Task: estimate the r2SCAN result for InAlO3 (space group P63/mmc, #194).
Answer: computed direct band gap 3.349 eV

Experimentally, CdPd (P4/mmm) has a volume of 16.64 Å³/atom (diffraction).
Q: What does PBE give for CdPd (space group Pm-3m, #221)?
A: The atomic volume is 17.6 A^3/atom.

Q: What does PBEsol give for Ru4Ge3Si (space group R3) (remark: without LO-TO splitting)?
A: The highest optical phonon frequency at Γ is 413 cm-1.

Q: What does PBE0@PBE give for NaSH (space group Pbcm)?
A: The computed E_gap is 5.01 eV.

Q: What does MACE-MPA-0+D3(BJ) (machine-learned potential) give for AlBN2 (space group Amm2, #38)?
A: The atomic volume is 10.5 A^3/atom.

Task: estimate the SevenNet-l3i5 (machine-learned potential) result for ordered In0.5Al0.5N (space group Pmn21, #31).
Answer: lowest zone-center optical phonon frequency (negative if imaginary) 103.3 cm-1

Q: What does PBEsol give for Sr2ZrHfO6 (space group P4mm, #99) (in the unit cell of Sr2ZrTiO6)?
A: The avg. NN distance r_NN is 2.131 Å and the average Hf-site bond length (6 nearest neighbors) is 2.014 Å.

Q: What does PBEsol give for HfTaCSi (space group R3m, #160) (in the unit cell of HfWCSi)?
A: The avg. NN distance r_NN is 2.308 Å and the average Ta-site bond length (3 nearest neighbors) is 2.181 Å.